Simulation summary

According to DFT (LDA), Cu2ZnZrS4 in I-42m, #121 has a ΔHf of -0.88 eV/atom.

At the TPSS level, Cu3Au-type Pt3Zn shows a ΔHf of -0.33 eV/atom.

According to DFT-PBE, NbRu2Al in Fm-3m has a ΔHf of -0.65 eV/atom.

At the DFT-PBE level, PbTi2SnO6 in P4/mmm, #123 shows a ΔHf of -2.26 eV/atom.

According to PET-OMAD-S (machine-learned potential), BaSi2 in P6/mmm has a ΔHf of -0.39 eV/atom. When BaSi2 (Pnma) is measured, the formation enthalpy is -0.484 eV/atom (powder, Knudsen effusion vapour pressures).

According to DFT-PBE, Tl4PtNiH4 in P4/mmm (remark: doubtful: it includes the strain energy of another functional's geometry) has a ΔHf of 0.21 eV/atom.

At the DFT-PBE level, MnSn3Te4 in Pm-3m, #221 (remark: not the ground state) shows a ΔHf of -0.18 eV/atom.

At the SCAN level, MoB2 in P63/mmc, #194 (remark: doubtful: it includes the strain energy of another functional's geometry) shows a ΔHf of -0.40 eV/atom. Experimentally, MoB2 (phase not stated) has a formation enthalpy of -23 kcal/mol (298 K).